Q: What does revPBE give for the (111) surface plane of Co (Fm-3m) (film thickness 6.1 Å)?
A: The density of states within about 0.2 eV of the Fermi energy is 1.240 states/eV per atom, the near-E_F spin polarization is -76.69 % and the largest atomic spin magnetic moment is 1.901 Bohr magnetons.

Q: What does GGA-PBE give for Sn substituting for Bi in ScBi2AlO6 (R-3) (1 in 8) (remark: doubtful: it includes the strain energy of another functional's geometry)?
A: The substitution energy E_sub is 0.7 eV.

Q: What does optB88-vdW give for cubic HgTe (F-43m)?
A: The V/N is 37 Å^3/atom.
Experimentally, it has a volume of 33.85 Å³/atom (diffraction).

Task: estimate the revPBE result for SnGeSi14 (Amm2) (remark: doubtful: it includes the strain energy of another functional's geometry).
Answer: ΔE_mix vs. Pmm2 GeSi7 and Pmm2 SnSi7 3.047 meV atom⁻¹

Q: What does HSE06@PBE give for a sheet of Ge2SSe (P2_1/m) (2-layer slab)?
A: The valence band maximum below the vacuum level is 4.9 eV.
When Ge2SSe (alloy, Pnma) is measured, the ionisation energy is 5.6 eV (XPS).

Q: What does GGA-PBE give for Hf2Au (I4/mmm)?
A: The V/N is 21 Å^3/atom.
Measurements on it find a volume of 20.19 Å³/atom (diffraction).

Task: estimate the r2SCAN meta-GGA result for LaRu2Si2 (I4/mmm).
Answer: density of states within about 0.2 eV of the Fermi energy 0.408 states/eV per atom

Q: What does PBE+D3(BJ) give for a sheet of tetradymite-type Bi2SeTe2 (R-3m) (1 layer)?
A: The conduction band minimum below the vacuum level is 4.5 eV.